Simulation summary

[r2SCAN] Al3P2As (space group C222, No. 21), pressure: 4.5 GPa: cell volume per atom = 20.3 Å³ per atom
[MS1] TiCo2In (space group Fm-3m, No. 225) (remark: doubtful): density of states within about 0.2 eV of the Fermi energy = 0.777 states/eV per atom, mean Fermi velocity ⟨vF⟩ = 2.865 10⁵ m/s, electron spin polarization in an energy window around EF = -31.18 %, largest on-site spin moment = 1.143 Bohr magnetons
[r2SCAN] Ca2ThTeS3 (space group Amm2, No. 38): cell volume per atom = 29.0 Å³ per atom
[HSE06] VPtGa (space group P63/mmc, No. 194) (remark: not the ground state; doubtful): calculated electronic band gap = 0.00 eV
[r2SCAN+D3(BJ)-ATM] AgAlSO5 (space group C2/c, No. 15): calculated electronic band gap = 3.15 eV
[PBEsol] Ba4Au4BiSb3 (space group P-43m): heat of formation = -0.70 eV/atom
[r2SCAN] NaBeAs (space group P63/mmc, No. 194): cell volume per atom = 18.7 Å³ per atom [experimental value: volume = 18.85 Å³/atom (diffraction)]
[r2SCAN] SrLu2Se4 (space group Fd-3m, No. 227): cell volume per atom = 31.0 Å³ per atom